DFT results

When orthorhombic BaNaH3 [Imma] is calculated with r2SCAN, the volume is 15.9 A^3/atom.
We ran r2SCAN on LiCa [Pm-3m] and found that its volume is 32.1 A^3/atom.
We ran r2SCAN on orthorhombic ReWSiB [Pmmm] and found that its volume is 11.9 A^3/atom.
We ran r2SCAN on RbAcMo2O8 [I4/m] and found that its volume is 17.3 A^3/atom.
When PtTe5 [P2/m] is calculated with r²SCAN+D4, the volume is 29.4 A^3/atom.
When alpha-SnPbF4 is calculated with r2SCAN, the volume is 16.3 A^3/atom.
We ran r2SCAN on hexagonal Cu3As [P6_3/mmc] and found that its volume is 13.7 A^3/atom. Experiment gives Cu3As (P-3c1) a volume of 13.48 Å³/atom (diffraction).
We ran r2SCAN on tetragonal K3Br2Cl [I4/mmm] and found that its volume is 34.4 A^3/atom.
We ran PBE on orthorhombic IrRh3 [Pnnm] and found that its volume is 14.2 A^3/atom.
We ran r2SCAN on tetragonal AlNaO2 [P4_12_12] and found that its volume is 12.4 A^3/atom.
When cubic Na3B7O12 [I-43d] is calculated with r2SCAN, the volume is 9.5 A^3/atom. As measured, Na3B7O12 (P-1) has a volume of 10.55 Å³/atom (diffraction).
We ran HSE06+D3 on tetragonal SnMg2Se4 [I-4] and found that its volume is 26.3 A^3/atom.
We ran r2SCAN on monoclinic Gd2C2I [C2/m] and found that its volume is 21.3 A^3/atom.
When BaScSn [I4/mmm] is calculated with r2SCAN, the volume is 34.5 A^3/atom.
We ran r2SCAN on monoclinic Na5O4H3 [Cm] and found that its volume is 12.9 A^3/atom.
We ran r2SCAN on trigonal Sn3CrTi4 [P-31m] and found that its volume is 18.6 A^3/atom.
We ran r2SCAN on monoclinic HgCuKS2 [P2_1/m] and found that its volume is 27.3 A^3/atom.
When cubic TcWNb2 [Fm-3m] is calculated with r²SCAN+rVV10, the volume is 16.3 A^3/atom.
When Be2Ga5AlI12 [P21] is calculated with r²SCAN+rVV10, the volume is 36.0 A^3/atom.
When hexagonal NbHf2N3 [P-6m2] is calculated with r2SCAN, the volume is 11.4 A^3/atom.
We ran vdW-DF3-opt2 on rhombohedral Ac2TlI2 [R-3m] and found that its volume is 42.0 A^3/atom.
We ran r2SCAN on orthorhombic NiCuBa2N2 [Pmmm] and found that its volume is 19.0 A^3/atom.
When hexagonal BiNiLa [P6_3/mmc] is calculated with r²SCAN+rVV10, the volume is 24.6 A^3/atom.
When orthorhombic Pd4Se [Cmcm] is calculated with r2SCAN, the volume is 17.5 A^3/atom.